Computed values

Calculations on NiAs-type NbS (P6_3/mmc) with DFT (PBEsol) yield an a-axis length of 3.253 Å, a lattice parameter c of 6.596 Å, a theoretical density of 6.867 g/cm3 and an average nearest-neighbor distance of 2.499 Å. As measured, it has a = 3.32, c = 6.46 Å (NiAs type, with excess S, X-ray powder diffraction).
Calculations on ordered Hg0.4Zn0.6S (R3m) (-1% uniaxial strain along [1-100]) with HSE06 hybrid DFT yield an a-axis length of 3.935 Å, a lattice parameter c of 49.27 Å, a theoretical density of 5.671 g/cm3, an average nearest-neighbor distance of 2.386 Å, a minimum first-shell distance around S of 2.333 Å and a first-shell S bond distance (max.) of 2.527 Å.
With r2SCAN+D3(BJ), we obtain for C7H9NO2S (P1) (+0.75% biaxial strain in the (100) plane) an a-axis length of 4.984 Å, a cell length b of 8.231 Å, a lattice parameter c of 9.754 Å, a theoretical density of 1.496 g/cm3, an average nearest-neighbor distance of 1.160 Å and a minimum first-shell distance around C of 1.081 Å. In experiments on C7H9NO2S (P1), a = 5.156, b = 8.325, c = 9.858 Å (single crystal, 295 K, single-crystal X-ray diffraction, on the paper's own axes).
With r2SCAN meta-GGA, we obtain for Heusler ScPt2Al an a-axis length of 6.351 Å, a theoretical density of 11.98 g/cm3 and an average nearest-neighbor distance of 2.750 Å.
With r2SCAN meta-GGA, we obtain for La4 N4 Ni1 Pd1 (Cmmm) (+2.4% biaxial strain in the (001) plane) an a-axis length of 5.420 Å, a cell length b of 12.79 Å, a lattice parameter c of 5.203 Å, a theoretical density of 7.152 g/cm3, an average nearest-neighbor distance of 2.199 Å and a minimum first-shell distance around Pd of 2.121 Å.
Calculations on Pd7 Pt1 (Cmmm) (+3% uniaxial strain along [001]) with r2SCAN meta-GGA yield an a-axis length of 5.459 Å, a cell length b of 10.92 Å, a lattice parameter c of 4.048 Å, a theoretical density of 12.93 g/cm3, an average nearest-neighbor distance of 2.725 Å and a minimum first-shell distance around Pd of 2.721 Å.
With r2SCAN meta-GGA, we obtain for In3 N7 Sc4 (I4/mmm) (+1% biaxial strain in the (001) plane) an a-axis length of 3.268 Å, a lattice parameter c of 31.88 Å, a theoretical density of 6.072 g/cm3, an average nearest-neighbor distance of 2.240 Å, a minimum first-shell distance around Sc of 2.197 Å and a first-shell Sc bond distance (max.) of 2.311 Å.
With rVV10, we obtain for C24H16 (P2_1) (at 2 GPa) an a-axis length of 5.960 Å, a cell length b of 6.773 Å, a theoretical density of 1.532 g/cm3, an average nearest-neighbor distance of 1.151 Å, a minimum first-shell distance around H of 1.085 Å and a first-shell H bond distance (max.) of 1.090 Å. Experiment gives C24H16 (P21) a = 6.157, b = 7.252, c = 16.757 Å (single crystal, single-crystal X-ray diffraction, on the paper's own axes).
Calculations on In1 N4 Sr8 (R-3m) with r2SCAN meta-GGA yield an a-axis length of 7.716 Å, a lattice parameter c of 23.70 Å, a theoretical density of 3.554 g/cm3 and an average nearest-neighbor distance of 2.666 Å.
Calculations on C10H16O5 (P1) (at 2 GPa) with rVV10 yield an a-axis length of 5.666 Å, a cell length b of 6.297 Å, a lattice parameter c of 7.060 Å, a theoretical density of 1.582 g/cm3, an average nearest-neighbor distance of 1.144 Å and a minimum first-shell distance around H of 0.990 Å.
With r2SCAN meta-GGA, we obtain for Ag1 Ga1 Y1 (C2/m) an a-axis length of 10.50 Å, a cell length b of 4.507 Å, a lattice parameter c of 7.187 Å, a theoretical density of 7.021 g/cm3, an average nearest-neighbor distance of 2.741 Å and an angle between the a and c axes of the conventional cell of 132.2 degrees.
With HSE06 hybrid DFT, we obtain for Cd4 Pb1 Se5 (Imm2) (-3% uniaxial strain along [001]) an a-axis length of 4.422 Å, a cell length b of 23.00 Å, a lattice parameter c of 6.052 Å, a theoretical density of 5.675 g/cm3, an average nearest-neighbor distance of 2.684 Å and a minimum first-shell distance around Se of 2.651 Å.
With DFT (PBEsol), we obtain for Ag1 Cu5 Ni2 (C2/m) (-2% biaxial strain in the (010) plane) an a-axis length of 16.37 Å, a cell length b of 2.621 Å, a lattice parameter c of 4.313 Å, a theoretical density of 9.774 g/cm3, an average nearest-neighbor distance of 2.455 Å and a minimum first-shell distance around Cu of 2.424 Å.
With r2SCAN meta-GGA, we obtain for LuCoGaO4 (Cm) (at 6 GPa) an a-axis length of 5.812 Å, a cell length b of 3.351 Å, a lattice parameter c of 8.522 Å, a theoretical density of 7.558 g/cm3, an average nearest-neighbor distance of 1.960 Å and a minimum first-shell distance around Co of 1.955 Å.
Calculations on SiGe5O12 (Cm) (at 3 GPa) with r2SCAN meta-GGA yield an a-axis length of 11.89 Å, a cell length b of 9.303 Å, a lattice parameter c of 4.694 Å, a theoretical density of 4.053 g/cm3, an average nearest-neighbor distance of 1.692 Å and a minimum first-shell distance around O of 1.599 Å.
Calculations on Be1 Hg1 Se4 Zn2 (R3m) (+1% uniaxial strain along [0001]) with r2SCAN meta-GGA yield an a-axis length of 3.976 Å, a lattice parameter c of 40.26 Å, a theoretical density of 5.929 g/cm3, an average nearest-neighbor distance of 2.403 Å, a minimum first-shell distance around Be of 2.224 Å and a first-shell Be bond distance (max.) of 2.386 Å.
Calculations on ordered Zn0.75Hg0.25Se (Pmm2) (Pm order) with HSE06 hybrid DFT yield an a-axis length of 4.100 Å, a cell length b of 8.228 Å, a lattice parameter c of 5.828 Å, a theoretical density of 6.020 g/cm3 and an average nearest-neighbor distance of 2.492 Å.
With HSE06 hybrid DFT, we obtain for RbKOsO2F4 (Cm) (at 8 GPa) an a-axis length of 9.502 Å, a cell length b of 5.823 Å, a lattice parameter c of 4.450 Å, a theoretical density of 5.704 g/cm3, an average nearest-neighbor distance of 2.050 Å and a minimum first-shell distance around K of 2.686 Å.
With r2SCAN meta-GGA, we obtain for As2 Hf3 Sb2 Zr1 (P3m1) an a-axis length of 3.907 Å, a lattice parameter c of 13.19 Å, a theoretical density of 9.715 g/cm3 and an average nearest-neighbor distance of 2.727 Å.
With r2SCAN meta-GGA, we obtain for Ag1 Cu3 Pb2 Te6 (P1) an a-axis length of 7.637 Å, a cell length b of 7.649 Å, a lattice parameter c of 7.723 Å, a theoretical density of 6.614 g/cm3, an average nearest-neighbor distance of 2.642 Å and a minimum first-shell distance around Te of 2.547 Å.
Calculations on S2 Se2 Sn7 Te3 (C2/m) (+1.5% uniaxial strain along [100]) with DFT (PBEsol) yield an a-axis length of 19.04 Å, a cell length b of 4.258 Å, a lattice parameter c of 10.30 Å, a theoretical density of 6.131 g/cm3, an average nearest-neighbor distance of 2.934 Å and a minimum first-shell distance around Sn of 2.851 Å.
Calculations on Co1 Cu4 Ni5 (P4/mmm) with DFT (PBEsol) yield an a-axis length of 2.470 Å, a lattice parameter c of 17.57 Å, a theoretical density of 9.402 g/cm3 and an average nearest-neighbor distance of 2.456 Å.
Calculations on ordered NbTe0.25S1.75 (P3m1) with r2SCAN+D3(BJ) yield an a-axis length of 6.799 Å, a lattice parameter c of 6.110 Å, a theoretical density of 4.912 g/cm3, an average nearest-neighbor distance of 2.494 Å, a minimum first-shell distance around Nb of 2.463 Å and a first-shell Nb bond distance (max.) of 2.790 Å.
Calculations on Al2 As2 Ca1 (R-3m) with HSE06 hybrid DFT yield an a-axis length of 3.972 Å, a lattice parameter c of 25.55 Å, a theoretical density of 3.479 g/cm3, an average nearest-neighbor distance of 2.615 Å, a minimum first-shell distance around Ca of 3.004 Å and a first-shell Ca bond distance (max.) of 3.004 Å.
Calculations on Co2 Ir1 Ti3 (P-3m1) with DFT (PBEsol) yield an a-axis length of 4.237 Å, a lattice parameter c of 10.37 Å, a theoretical density of 9.345 g/cm3, an average nearest-neighbor distance of 2.544 Å, a minimum first-shell distance around Ir of 2.595 Å and a first-shell Ir bond distance (max.) of 3.004 Å.
Calculations on Sb2RuFeO6 (Cm) (-1.5% uniaxial strain along [100]) with r2SCAN meta-GGA yield an a-axis length of 5.718 Å, a cell length b of 5.709 Å, a lattice parameter c of 8.140 Å, a theoretical density of 6.208 g/cm3, an average nearest-neighbor distance of 1.985 Å and a minimum first-shell distance around Ru of 2.016 Å.
Calculations on Ga1 Sb1 (Pa-3) (+0.8% biaxial strain in the (111) plane) with r2SCAN meta-GGA yield an a-axis length of 7.543 Å, a theoretical density of 5.927 g/cm3, an average nearest-neighbor distance of 2.635 Å, a minimum first-shell distance around Ga of 2.631 Å, a first-shell Ga bond distance (max.) of 2.725 Å and a perpendicular strain ε⊥ along the (111) normal of -0.414 %. In the lab, unstrained Ga1 Sb1 (F-43m) shows a density of 5.619 g/cm³ (single crystal, 293 K).
Calculations on Au2 Ga2 Sr1 (P4/nmm) (at 1 GPa) with r2SCAN meta-GGA yield an a-axis length of 4.493 Å, a lattice parameter c of 10.46 Å, a theoretical density of 9.769 g/cm3, an average nearest-neighbor distance of 2.753 Å, a minimum first-shell distance around Au of 2.560 Å and a first-shell Au bond distance (max.) of 2.620 Å.
With r2SCAN meta-GGA, we obtain for C2 Ga2 Mn1 Mo3 (P3m1) an a-axis length of 3.032 Å, a lattice parameter c of 12.91 Å, a theoretical density of 8.179 g/cm3 and an average nearest-neighbor distance of 2.238 Å.
Calculations on Au7AgCuSn3 (Imm2) (+2.4% uniaxial strain along [010]) with r2SCAN meta-GGA yield an a-axis length of 4.175 Å, a cell length b of 4.337 Å, a lattice parameter c of 24.59 Å, a theoretical density of 14.22 g/cm3, an average nearest-neighbor distance of 2.899 Å and a minimum first-shell distance around Cu of 2.797 Å.
With r2SCAN+D3(BJ), we obtain for Pt1 S6 V2 (C2/m) an a-axis length of 11.69 Å, a cell length b of 3.068 Å, a lattice parameter c of 9.620 Å, a theoretical density of 5.200 g/cm3, an average nearest-neighbor distance of 2.342 Å and an angle between the a and c axes of the conventional cell of 115.1 degrees.
With r2SCAN meta-GGA, we obtain for Al2 Se3 (Pna2_1) (+1.6% uniaxial strain along [100]) an a-axis length of 6.669 Å, a cell length b of 10.95 Å, a lattice parameter c of 12.18 Å, a theoretical density of 4.344 g/cm3, an average nearest-neighbor distance of 2.415 Å and a minimum first-shell distance around Se of 2.368 Å. Experimentally, unstrained Al2 Se3 (α) has a density of 3.91 g/cm³.